r2SCAN run on NbWS4 (niobium tungsten sulfide), isolated sheet, both in-plane lattice constants changed by -1.5% finished: work function = 6.05 eV
rigid-ion Morse (force field) run on tetragonal BaTiO3 [P4mm], at 7.5 GPa (remark: doubtful; without LO-TO splitting) finished: top zone-centre optical mode = 680 cm^-1 [observed: BaTiO3 (P4mm) at ambient pressure: highest zone-centre phonon = 515 cm⁻¹ (single crystal, Raman)]